Simulation summary

Al₃BP₃Sb (space group P3m1, no. 156), at a pressure of 6 GPa / PET-OMat-S (machine-learned potential) / cell volume per atom 18.9 Å^3/atom
Ca₂Ge (space group Fm3̄m, no. 225) / optB86b-vdW / cell volume per atom 30.4 Å^3/atom [lab value: Ca2Ge (P63mc): volume = 31.39 Å³/atom (diffraction)]
MgPdInSn (space group P3m1, no. 156) / LDA / cell volume per atom 22.1 Å^3/atom
Ag2Hg4B2Se3S5 (space group P1) / GGA-PBEsol / cell volume per atom 21.4 Å^3/atom